Simulation summary

Q: What does DFT-PBEsol give for Ni2LuB2Si in I4/mmm, #139?
A: The enthalpy of formation is -0.2 eV/atom.

Task: estimate the WC result for a sheet of Y3Se4.
Answer: enthalpy of formation -1.8 eV/atom

Task: estimate the PBE+U result for trirutile WCr2O6.
Answer: enthalpy of formation -2.3 eV/atom

Q: What does DFT-PBEsol give for ordered BaZr0.5Ti0.5O3 in Fm-3m, #225?
A: The enthalpy of formation is -3.3 eV/atom.

Q: What does RPBE give for ordered Ge2PBr0.5I0.5 in Cm, #8 (remark: doubtful: it includes the strain energy of another functional's geometry)?
A: The enthalpy of formation is 0.1 eV/atom.

Task: estimate the SevenNet-l3i5 (machine-learned potential) result for PtNi2Co2Si3 in Pm, #6 (remark: doubtful: it relaxed to a cell whose proportions differ from the given one's by over 8%).
Answer: enthalpy of formation -0.4 eV/atom

Task: estimate the DFT-PBEsol result for magnesium titanium trioxide in C2/c, #15.
Answer: enthalpy of formation -3.0 eV/atom
As measured, MgTiO3 (R-3) has a formation enthalpy of -1570 kJ/mol (298 K, Kubaschewski's thermochemical tables).

Task: estimate the DFT (LDA) result for MgSn5Se6 in P4mm, #99.
Answer: enthalpy of formation -0.3 eV/atom

Task: estimate the MACE-MPA-0 (machine-learned potential) result for RuTiO4 in P2_1/c, #14.
Answer: enthalpy of formation -2.0 eV/atom

Q: What does DFT (LDA) give for VTiGe4 in F222, #22 (remark: doubtful: it includes the strain energy of another functional's geometry)?
A: The enthalpy of formation is -0.4 eV/atom.

Q: What does DFT-PBE give for Hf2SiN4 in Cc, #9?
A: The enthalpy of formation is -1.4 eV/atom.

Task: estimate the PBE+D3(BJ) result for Au2Sr in P6/mmm, #191.
Answer: enthalpy of formation -0.7 eV/atom

Q: What does MACE-MPA-0 (machine-learned potential) give for bismuth sesquioxide in P4_2/mcm, #132?
A: The enthalpy of formation is -1.3 eV/atom.
In the lab, Bi2O3 (P21/c) shows a formation enthalpy of -584 kJ/mol.

Q: What does MACE-MPA-0 (machine-learned potential) give for VTi3Ge4Si4 in Imm2, #44?
A: The enthalpy of formation is -0.3 eV/atom.

Task: estimate the DFT-PBEsol result for lanthanum yttriate in P2_1/m, #11.
Answer: enthalpy of formation -3.6 eV/atom

Q: What does DFT-PBEsol give for cadmium metastannate in R32, #155?
A: The enthalpy of formation is -1.5 eV/atom.